Computed values

When monoclinic Ti2VCN2 (C2/m) (C2/m ordered phase) is calculated with r2SCAN (remark: doubtful: it includes the strain energy of another functional's geometry), the formation energy is -1.4 eV/atom.

When Pb4AlRuTa2O12 (I4/mmm) is calculated with PBEsol (remark: doubtful), the density of states within about 0.4 eV of the Fermi level is 0.200 states/eV per atom and the spin polarisation near the Fermi level is -63.56 %.

When tetragonal Zr2GeSiO8 (I-4) is calculated with PBE+D2, the calculated band gap is 4.0 eV.

When orthorhombic InAlSb2 (Pmn2_1) is calculated with HSE06@PBE, the calculated smallest direct gap is 1.094 eV.

When rhombohedral InGa2N3 (R3) (ε_biax = -1.2% in the (0001) plane) is calculated with PBE0@PBE, the calculated smallest direct gap is 2.425 eV.

We ran PBEsol+U on ilmenite-type SnMnO3 (at 7.5 GPa) and found that its largest spin moment on one atom is 4.573 μB.

When monoclinic InAlB2N4 (Pm) (+3% biaxial strain in (010), no Poisson relaxation) is calculated with r2SCAN, the calculated band gap is 0.7 eV.

When tetragonal Nb3MoCo12 (P4/mmm) is calculated with PBE, the volume is 12 Å³/atom.

We ran r2SCAN on rhombohedral YLuO3 (R-3c) and found that its electron effective mass is 0.49 m_e.

We ran PW91 on cubic perovskite barium titanate (ε_biax = +1.2% in the (001) plane) and found that its electron effective mass is 0.63 m_e. Experiment gives BaTiO3 (P4mm) an electron mass of 6.5 m_e (n-type).

When tetragonal Hf2AgCd (P4mm) (ε_biax = +3% in the (001) plane) is calculated with PBE (remark: doubtful: differences from other cells or methods may come from unequal k-meshes, smearings or other settings), the lowest optical phonon at the zone centre (negative if imaginary) is 84.23 cm⁻¹.

We ran r2SCAN on monoclinic ScGa3O6 (Cm) (ε_biax = +2% in the (001) plane) and found that its longest distance from O to its first shell of neighbours is 2.061 Å and its strain normal to the (001) plane is -1.398 %.

When orthorhombic indium vanadate (Cmmm) is calculated with PBE, the volume is 12 Å³/atom. Measurements on InVO4 (Cmcm) find a volume of 13.53 Å³/atom (diffraction).

When orthorhombic Cr2PAs (Pmn2_1) (uniaxial strain ∥ [010]: +3%) is calculated with PBE, the lattice constant a is 3.100 Å, the lattice constant b is 5.701 Å, the lattice constant c is 6.073 Å, the density is 6.496 g/cm³, the mean distance to the nearest neighbour is 2.351 Å and the shortest distance from P to its first shell of neighbours is 2.308 Å.

When orthorhombic In3PAs2 (Imm2) is calculated with LDA, the volume is 27 Å³/atom.

We ran PBE+D3(BJ) on HfZrS4 (P-3m1) (-1.5% uniaxial strain along [1-100]) and found that its electron effective mass is 0.56 m_e.

When AuPdCo2Ge4 (Pm) is calculated with PBEsol (remark: doubtful: it includes the strain energy of another functional's geometry), the formation energy is -0.2 eV/atom.

We ran rev-vdW-DF2 on rhombohedral GeSc2S2Te2 (R3m) and found that its density is 4.351 g/cm³, its mean distance to the nearest neighbour is 2.622 Å, its lattice constant a is 3.715 Å, its lattice constant c is 46.16 Å and its mean distance from the Sc site to its 6 nearest neighbours is 3.163 Å.

We ran rev-vdW-DF2 on rhombohedral Bi2Se3 (R-3m) and found that its lowest optical phonon at the zone centre (negative if imaginary) is 42.88 cm⁻¹.

We ran rSCAN on hexagonal Zr3C2 (P6_3/mmc) and found that its density of states within about 0.2 eV of the Fermi level is 0.240 states/eV per atom.

We ran PBEsol on tetragonal InGe2NbO6 (P4/mmm) and found that its density is 5.687 g/cm³, its mean distance to the nearest neighbour is 2.111 Å, its lattice constant a is 4.020 Å, its lattice constant c is 8.111 Å and its mean distance from the Ge site to its 12 nearest neighbours is 2.869 Å.

We ran PBE on hexagonal TaSiC2 (P6_3mc) (P3m1 site ordering, fraction of unlike pairs = 50%) and found that its energy relative to the P3m1 order with 25% unlike pairs is 85.64 meV/atom.

When trigonal IrNi3Si2 (P-3m1) is calculated with PBE, the volume is 12 Å³/atom.

When BN (Fmm2) (+1% uniaxial strain along [010]) is calculated with HSE06@PBE, the calculated band gap is 4.7 eV. As measured, unstrained BN (hexagonal, P63/mmc) has a band gap of 6.0 eV (direct).

We ran PBE on monoclinic AgZn2GaO4 (P2/m) (remark: doubtful: it includes the strain energy of another functional's geometry) and found that its formation energy is -1.1 eV/atom.

When monoclinic WMoS2Se2 (Cm) is calculated with LDA, the electron effective mass is 0.65 m_e.

When CdZnTe2 (I-42d) is calculated with MACE-MPA-0 (machine-learned potential), the bulk modulus is 40 GPa.

We ran r2SCAN on NiCoN2Cl2 (Amm2) (remark: not the ground state) and found that its magnetic moment is 0.2 μB/atom.

When trigonal Zn2SSe (P3m1) (ε_biax = +1.2% in the (0001) plane) is calculated with Stillinger-Weber (force field), the volume is 22 Å³/atom.

We ran r²SCAN+D4 on Bi2O2S (I4/mmm) and found that its volume is 17 Å³/atom.

When cubic RuNi2 (Fm-3m) is calculated with PET-OMat-S (machine-learned potential), the volume is 15 Å³/atom.

We ran MACE-MPA-0 (machine-learned potential) on tetragonal Cu2Mn2AsSb (P4mm) (remark: not the ground state) and found that its shear modulus (Hill average) is 14.15 GPa, its Young's modulus (Hill average) is 39.11 GPa, its elastic constant C11 is 83.07 GPa, its elastic constant C12 is 25.82 GPa, its elastic constant C13 is 44.97 GPa and its elastic constant C33 is 117.5 GPa.